Calculated properties

| formula | space group | experiment | theory | result |
|---|---|---|---|---|
| zinc-blende AlAs | F-43m | volume = 22.67 Å³/atom (diffraction) | first-order quasi-harmonic phonons in HSE06 (with r2SCAN's k-mesh correction) | HSE06 volume at 300 K including vibrational effects 23.09 Å^3/atom; proportion of the positive thermal expansion contribution cancelled by negative-Grüneisen phonons at 300 K in HSE06 26 % |
| iron mononitride | F-43m | volume = 9.99 Å³/atom (diffraction) | hybrid HSE06, at 300 K with vibrations | HSE06 volume at 300 K including vibrational effects 11.42 Å^3/atom |